Calculated properties

crystal & space group & system & method & remark & result & observed \\
\hline
TaBr₅ + SiCl₄ → TaBr₄Cl + SiBrCl₃ ligand-exchange transition state in the gas phase & - & singlet-state reaction & ωB97X-D3(BJ) & - & r_Si–Br (forming bond) 2.47 angstrom; Mayer bond order between the bond-forming Si and Br atoms 0.71 & - \\
hydroxylated (1̄11) surface of monoclinic ZrO₂ with 4.5 bridging OH groups per nm² & - & Cl atom (in Cl2HHfO; bonded to Hf) of the adsorbed product of the step O-HfCl3* + H2O → O-HfCl2(OH)* + HCl (earlier: HfCl4 binds at O-H and loses Cl as HCl), at a coverage of 0.75/nm² & PBEsol ΔSCF on r2SCAN+rVV10 geometries & not checked against measurements; the product may have lower forms & Cl 2p3/2 CLS vs. Hf-bonded Cl in gas-phase HfCl₄ -2.99 eV & - \\
bixbyite In2O3 & Ia-3 & vacancy of In, charge 0, spin 1/2, on the In site with 6 O at a mean 2.19 Å, about C2 symmetry, nucleus: In with 5 O at 2.05 to 2.21 Å, 3.16 Å from the atom with the most spin, mean of 2 alike & HSE06 & the sign means little, as η is near 1 & indium-115 quadrupole coupling constant eQV_zz/h -138 MHz; EFG asymmetry parameter η 0.93 & - \\
GaN (P63mc) with O on 2.08% of the N sites (9.2×10²⁰ cm⁻³) & - & periodic array of neutral dopants, at the undoped r2SCAN lattice, no spin-orbit coupling & TASK on r2SCAN geometries & not checked against measurements & εF − εc 1.125 eV & - \\
W(110) with 3.5 Cl/nm² on the terrace & - & etch step *WCl + *Cl → WCl2(g) (the W is an adatom, and takes Cl from the terrace), in-plane supercell area: 1.13 nm2 & r2SCAN+rVV10 & not checked against measurements; the open-shell product is less sure & overall energy barrier, desorption included (largest energy rise from any state to any later state) 6.99 eV & - \\
Hf₂Si₂O₅N₂ in the amorphous state & - & reaction Si-N + H2O → Si-OH + H-N of one molecule with one Si-N bond, one bond picked for low TS energy, r = 1.69 Å, attacked Si coordination: 3 O + 1 N, leaving N coordination: 1 Si + 3 Hf (95°, 97°, 138° to the bond) & rev-vdW-DF2 on r2SCAN+rVV10 geometries & barely checked against measurements; a learned potential made the glass; other bonds change too; probably about 0.2 eV too low, to judge by coupled cluster on molecules; the search is unsure in glasses with a metal; includes the molecule's move from another atom, where it may react more easily; the attacked bond doesn't fully break & barrier to reaction from the molecule's energetically most favourable state beside the bond 0.84 eV & - \\
bare rutile SnO2(110) & - & ordered monolayer of the thiol C8H18S (R-SH → RS* + H*, R = octyl, H* on a surface anion) & r2SCAN+rVV10 on rev-vdW-DF2 geometries & not checked against measurements; sensitive to the slab's thickness; a small difference, which magnifies errors & differential reaction energy per molecule from 2.33 to 3.11 molecules/nm² (negative = favorable) -2.1 eV & - \\
a-In–Ga–Zn–O with cation ratio In:Ga:Zn = 1:1:2 & - & O atom (bonded to 1 Ga and 2 Zn at 1.84 to 1.97 Å), sample 3, generated by quenching, no defect introduced & HSE06 on r2SCAN geometries & such values missed their lab check; a learned potential made the glass & electric quadrupole coupling constant C_Q of the O-17 nucleus 6.39 MHz & - \\
hydroxylated α-Al2O3(0001), with 15.3 bridging OH per nm² & - & P atom (bonded to 5 F, and to O of the surface) of intact adsorbed PF5, coverage 0.73 per nm² & HSE06 ΔSCF on r2SCAN+rVV10 geometries & not checked against measurements; at best metastable, as a reacted form is lower; a bond of the surface opens & ΔBE(P 2p3/2) vs. gas-phase PF₅ (reference P bonded to 5 F) -3.80 eV & - \\
reaction RhCl(PF₃)₂* + AlI₃* → Rh(PF₃)₂* + AlClI₃* on the Al/Rh-terminated RhAl(110) surface & - & - & rev-vdW-DF2 & this method puts whole depositions too far uphill & reaction energy relative to isolated adsorbed species, without coadsorbate interactions -0.46 eV & - \\
clean ruthenium (0001) surface & - & reaction RuCp2 → C10H9Ru* + H* (by C-H scission; RuCp2 = bis(cyclopentadienyl)ruthenium) at a full inhibitor layer of (dimethylamino)trimethylsilane (bound by SiMe3(NMe2) → SiC5H14N* + ½ H2; 1.9 per nm²), cell footprint 1.57 nm², gas pressure set to 10 Pa & transition-state theory on optB88-vdW//r2SCAN+rVV10 & not checked against measurements; an unconfirmed saddle; assumes that the H is carried off; the inhibitors move aside, over an unknown barrier; with estimated vibrations & log10 of the net rate per site in s⁻¹ at 150 °C, ignoring competing reactions 1.1; log10 of the net rate per site in s⁻¹ at 250 °C, ignoring competing reactions 0.8; log10 of the net rate per site in s⁻¹ at 350 °C, ignoring competing reactions 0.7 & - \\
2H-phase MoSe₂ (P63/mmc) with 2% Ta-for-Mo substitution (dopant concentration 3.2×10²⁰ cm⁻³) & - & bulk layered material, ordered neutral dopants, lattice constants fixed at pristine r2SCAN+rVV10 values, SOC neglected & r2SCAN on r2SCAN+rVV10 geometries & the same calculation in HSE06 missed its lab check & calculated ΔEg (undoped host, same hole density, jellium background) 0.004 eV; optical effective mass of the undoped host with the same number of holes in a jellium background 0.963 m0; unscreened plasma energy of the undoped host at the same hole concentration with a jellium background 0.680 eV & - \\
gas-phase reaction HfCp(OtBu)3 → HfCp(OH)(OtBu)2 + Me2C=CH2 & - & - & transition-state theory on r2SCAN-D4//PBE0-D3(BJ) & not checked against measurements & log10(k∞/s⁻¹) at 200 °C -12.4; log10(k∞/s⁻¹) at 300 °C -8.0; log10(k∞/s⁻¹) at 400 °C -4.9 & - \\
biaxially strained (+3.0%) clean Si(001)-(2×1) & - & reaction P (second layer) + Si (top layer) → P (top layer) + Si (second layer) (direct exchange between the top two layers; the two bonded atoms swap places directly, with no adatom or vacancy to help), 2.51 nm² simulation cell & RPBE//r2SCAN+rVV10 & not checked against measurements; a bare dimer is flat rather than buckled in some state; on this stretched face a flat dimer may be lower & activation energy 1.28 eV & - \\
(111)-oriented cubic Ag surface & Fm3̄m & unreconstructed surface & RPBE on rescaled PBEsol geometries & not checked against measurements & work function 4.18 eV & work function = 4.6 eV (fcc, (111) face, 300 K, UPS secondary electron cutoff) \\
tetragonal PbTiO₃ & - & Ruᵢ & DD-RSH-CAM & a lower state may be missing; this method missed its lab check on levels & emission bandwidth at room temperature for electron capture by a center of charge +2 0.46 eV & - \\
the gas-phase reaction Hf(CH3)2Cp2 + SiH3NHSiH3 → Hf(N(SiH3)2)(CH3)2Cp + CpH & - & second reactant: a molecular model of an imide bridge; surface modeled: silicon nitride & PW6B95-D3(BJ)//ωB97X-D3(BJ) & not checked against measurements & Δ‡H at 298 K (singlet PES, referenced to separated reactants) 123.2 kJ/mol & - \\
loss of one Br atom from adsorbed MoO₂Br to the Mo(321) surface, leaving MoO₂* and Br* & - & - & harmonic transition-state theory on optB88-vdW//rev-vdW-DF2 & the same calculation in rev-vdW-DF2 missed its lab check on barriers & log10(k1/s⁻¹), forward step, T = 200 °C 11.3; log10(k1/s⁻¹), forward step, T = 300 °C 11.5; log10(k1/s⁻¹), forward step, T = 400 °C 11.7; log10 kb (s⁻¹ per site, unit coverages) at 300 °C 4.3 & - \\
O vacancy in amorphous In–Ga–Zn–O with a cation ratio In:Ga:Zn of 4:1:1 & - & realization no. 2 of the 174-atom cell & HSE06 (relaxed in HSE06) + transition-state theory with r2SCAN prefactors & a learned potential made the glass; not checked against measurements; the highest saddle's energy is only estimated; corrected for the glass's own relaxation & log₁₀ Dq (cm² s⁻¹), q = +2, at 100 °C -21.8; log₁₀ Dq (cm² s⁻¹), q = +2, at 200 °C -17.5; log₁₀ Dq (cm² s⁻¹), q = +2, at 300 °C -14.7; log₁₀ Dq (cm² s⁻¹), q = +2, at 400 °C -12.8 & - \\
16-formula-unit anatase TiO₂ cell containing 2 Lu_Ti and 1 oxygen vacancy (V_O) & - & lowest-energy configuration found, zero stress, space group Pm, axes of the ideal anatase cell with a ≤ b & LDA & not checked against measurements; functionals disagree on whether it's polar; includes local shifts around the defects & average Ti polar off-centering along a 0.000 angstrom; mean polar displacement Δ_Ti along b 0.008 angstrom; average polar displacement of Ti along c 0.004 angstrom & - \\
Ni/Si-terminated NiSi(010) with one Si atom 3.3 Å below the surface replaced by Al & - & unit cell with b < a < c & r2SCAN+rVV10 on rescaled rev-vdW-DF2 geometries & the same calculation in rev-vdW-DF2 missed its lab check on pure metals; run without spin, though it may be magnetic & E_sub (Al replacing Si, solid Al and Si as references) -0.07 eV; segregation energy ΔE_seg referenced to a like site 5.0 Å beneath the surface (negative values favour this site) -0.08 eV & - \\
gaseous AcOEt & - & name: ethyl acetate & PBE0-D3(BJ)//ωB97X-D3(BJ) & not checked against measurements; not a one-electron transition, so may not be a spectrum's first strong band; the ion is at best metastable & vertical detachment energy of the anion (weakly bound fragments) 3.51 eV & - \\
orthorhombic IrSi & Pnma & Oᵢ, ground-state configuration, O adjacent to 1 Si and 3 Ir & r2SCAN & - & net Bader charge of oxygen -1.28 e; QTAIM atomic basin volume of O 9.4 Å3 & - \\
Mg–Zn pair (neutral atoms, isolated) & - & energetically most favorable electronic state identified & scalar-relativistic r2SCAN & - & energy of the highest occupied orbital at an internuclear distance of 0.2 Å -4.23 eV; energy of the highest occupied orbital at an internuclear distance of 0.25 Å -3.29 eV; energy of the highest occupied orbital at an internuclear distance of 0.3 Å -3.23 eV; energy of the highest occupied orbital at an internuclear distance of 0.35 Å -3.43 eV; energy of the highest occupied orbital at an internuclear distance of 0.4 Å -4.15 eV; energy of the highest occupied orbital at an internuclear distance of 0.45 Å -5.47 eV & - \\